DFT results

- AlBNAs in R3m, +2.4% biaxial strain in the (10-10) plane: r2SCAN unit cell dimension a 3.250 Å, lattice constant c 16.64 Å, ρ_calc 4.083 g/cm3, mean nearest-neighbour distance 1.808 Å, shortest As–X distance (X in the first shell) 2.050 Å, longest As bond length in the first coordination shell 2.075 Å
- hexagonal nickel(II) telluride: LDA V/N 17.5 Å³/atom [experiment: volume = 18.15 Å³/atom (diffraction)]